Computed values

formula	symmetry	system	experiment	method	volume [Å³/atom]
BaVSe3	P6_3/mmc	non-spin-polarized	BaVSe3 (P63/mmc): volume 24.87 Å³/atom (diffraction)	GGA-PBEsol	23.5
Pd3Cu3Sn2	R-3m	P = 8 GPa	-	GGA-PBE	14.7
beta-SiC	-	P = 10 GPa	SiC (F-43m) at ambient pressure: volume 10.35 Å³/atom (diffraction)	PET-MAD-S 1.6 (machine-learned potential)	9.9
La3Ti2N3O4	I-4m2	-2% uniaxial strain along [110]	-	GGA-PBE	13.4